Q: What does r²SCAN+D3(BJ)+SOC give for the (0001) surface plane of beta-tin nitride (6.9 Å thin film) (remark: doubtful: it includes the strain energy of another functional's geometry)?
A: The specific surface energy is 1.68 J/m2.

Q: What does DFT (LDA) give for a sheet of VPBr [P3m1] (3 layers) (remark: doubtful)?
A: The electron work function is 5.21 eV.

Task: estimate the MACE-MPA-0+D3(BJ) (machine-learned potential) result for indium monosulfide [P63/mmc].
Answer: formation energy -0.62 eV atom⁻¹
When InS (Pnnm) is measured, the formation enthalpy is -140.6 kJ/mol (298 K).

Task: estimate the PET-MAD-S 1.6 (machine-learned potential) result for the (1 1 0) surface plane of sphalerite-type cadmium selenide (8.8 Å thin film).
Answer: specific surface energy 0.36 J/m2

Task: estimate the RPBE result for a sheet of LaLuTe6 (remark: doubtful: it includes the strain energy of another functional's geometry).
Answer: formation energy -0.92 eV atom⁻¹

Q: What does revPBE give for the (11-20) surface plane of PbCdSeTe [R3m] (8.7 Å thin film)?
A: The electron affinity χ is 3.30 eV.

Q: What does DFT (LDA) give for the (110) surface of Mo [Im-3m] (8.9 Å film)?
A: The electron work function is 5.19 eV.
Experimentally, it has a work function of 4.95 eV ((110) face).

Q: What does DFT (LDA) give for the (001) surface of Fe [Fm-3m] (18.7 Å film) (remark: doubtful)?
A: The calculated band gap is 0.00 eV.
When bulk Fe (Im-3m) is measured, the band gap is 0 eV (a metal, no gap).

Q: What does PBEsol+D3 give for P_Se (site 1 of 4) in In3GaSe4 [P3m1] (sublattice concentration 1/16)?
A: The calculated energy gap between occupied and unoccupied states is 0.000 eV.

Q: What does DFT (PBE) give for the (010) surface of SrZrAl2Ge2 [Imm2] (8.5 Å film)?
A: The electronic density of states near the Fermi level (within about 0.2 eV) is 0.470 states/eV per atom.

Task: estimate the DFT (PBEsol) result for Vac_Li^× (4-fold site) in Li2AuAlAs2 [R3m] (calculated in a cell of 24 atoms).
Answer: electronic density of states near the Fermi level (within about 0.4 eV) 0.127 states/eV per atom

Task: estimate the PBEsol+D3 result for a freestanding sheet of paraguanajuatite (bismuth selenide) (3L).
Answer: calculated Eg (direct) 0.375 eV
As measured, Bi2Se3 (tetradymite-type, 6 quintuple layers, R-3m) has an optical gap of 0.5 eV (few layers, film, 6 layers, optical absorption).

Q: What does optB86b-vdW give for the (110) surface of B2 NiAl [Pm-3m] (16.2 Å film)?
A: The electron work function is 4.91 eV.
In the lab, the (110) surface of NiAl (Pm-3m) shows a work function of 4.81 eV (CsCl structure (B2), (110) face, photoemission low-energy cutoff).

Q: What does revPBE+D3(BJ) give for a neutral Cd vacancy in a sheet of CdF2 (36-atom cell)?
A: The electron work function is 8.72 eV.

Task: estimate the MACE-MPA-0 (machine-learned potential) result for O substituting for N in Zr3CN [R3c] (1 in 6).
Answer: ΔE_sub -1.65 eV

Q: What does DFT (PBEsol) give for the (0 1 0) surface plane of TaNbW2O8 [Cmm2] (10.5 Å thin film)?
A: The electron work function is 4.45 eV.

Task: estimate the PET-OMat-S (machine-learned potential) result for a sheet of H2Al2S3O.
Answer: mean in-plane stiffness (2D Young's modulus) 46.40 N/m

Task: estimate the MACE-MPA-0 (machine-learned potential) result for VW2Si4Ge2 [Cm].
Answer: formation energy -0.27 eV atom⁻¹

Q: What does rVV10 give for Sn4Se7S [P3m1] (remark: doubtful: the gap is so narrow that the bands may be inverted)?
A: The electron effective mass is 0.27 m0.

Q: What does DFT (PBEsol) give for the (11-20) surface plane of RuIr [P-6m2] (9.5 Å thin film)?
A: The specific surface energy is 3.74 J/m2.

Q: What does PET-OMat-S (machine-learned potential) give for In3Ga2P3As2 [R3m]?
A: The lowest zone-centre optic mode frequency (negative when imaginary) is 36.75 1/cm.

Q: What does PBE+D3(BJ) give for Vac_Ga^× (site 2 of 2) in In2Ga2Se3Te [P3m1] ((0001) biaxial strain ε = -3% (indexed on the ordered crystal's axes), 32 atoms per cell)?
A: The average outward displacement of the defect's nearest neighbors is -0.552 angstrom and the maximum change in position of a host atom is 1.171 angstrom.

Q: What does DFT (PBEsol) give for GaAlPSb [R3m] (remark: doubtful)?
A: The electronic density of states near the Fermi level (within about 0.2 eV) is 0.038 states/eV per atom.

Q: What does PBE+D3(BJ) give for a freestanding sheet of InGaSe2 [R3m] (1 ML)?
A: The energy of cleavage is 0.31 J/m2.

Q: What does rev-vdW-DF2 give for PtNiSiGe [P21]?
A: The electronic density of states near the Fermi level (within about 0.4 eV) is 0.311 states/eV per atom.

Task: estimate the hybrid DFT (HSE06) result for YScInN3 [P3m1].
Answer: calculated maximum gap around the Fermi energy 2.228 eV and calculated energy gap between occupied and unoccupied states 2.228 eV

Q: What does DFT (PBEsol) give for ZrGeSi4O12 [C222]?
A: The maximum phonon frequency at Γ (simulation cell) is 1212 1/cm.

Task: estimate the DFT (PBEsol) result for S_P in BaPd2PAs [P4/mmm] (25% S-doped) (remark: doubtful).
Answer: electronic density of states near the Fermi level (within about 0.4 eV) 0.421 states/eV per atom

Q: What does DFT (r2SCAN) give for NaAlSi [P4/nmm]?
A: The electronic density of states near the Fermi level (within about 0.4 eV) is 0.109 states/eV per atom.

Task: estimate the DFT (r2SCAN) result for Ag substituting for Hg (site 1 of 4) in Hg4Se3Te [P3m1] (1 in 16).
Answer: lattice parameter a 4.408 angstrom, lattice parameter c 14.61 angstrom, doped-site bond distance d_avg, averaged over the 4 nearest neighbours 2.694 angstrom and ΔV/V (per-atom volumes) -1.044 %

Q: What does optB88-vdW give for orthorhombic PtSi [Pnma]?
A: The electronic density of states near the Fermi level (within about 0.2 eV) is 0.230 states/eV per atom.

Q: What does DFT (PBEsol) give for the (0 0 1) surface plane of FeSi-type ruthenium monosilicide [P213] (4.7 Å thin film)?
A: The specific surface energy is 2.32 J/m2.